formula, symmetry, system, method, mean atomic volume [Å^3/atom], experiment
cubic magnesium cadmium germanide (MgCdGe), "F4̄3m, cubic", -, r2SCAN+D3(BJ)-ATM+SOC, 21.6, -
fluorite-type PtSn₂, -, -, rSCAN, 22.7, volume = 22.25 Å³/atom (diffraction)
rhombohedral BaScB₂O₆, "R3̄, rhombohedral", [11̄00] axis strained uniaxially by -1%, SevenNet-0 (machine-learned potential), 13.6, -
tetragonal I, "I4/mmm, tetragonal", at p = 6 GPa, r2SCAN+D3(BJ), 31.6, I (Cmce) at ambient pressure: volume = 42.63 Å³/atom (diffraction)